Calculated properties

PBE+D3 predicts that perovskite CrO$_{3}$Sm (remark: 4f moments left out) has a Cr spin moment of 2.23 Bohr magnetons.
r2SCAN+rVV10 gives Cr$_{2}$O$_{4}$Si (Fddd) a lattice parameter along the a axis of 5.677 Å, a unit-cell parameter b of 9.515 Å and a lattice parameter c of 11.102 Å. Experiment gives Cr2O4Si (Fddd) a = 5.701, b = 9.585, c = 11.165 Å (diffraction, on the paper's own axes).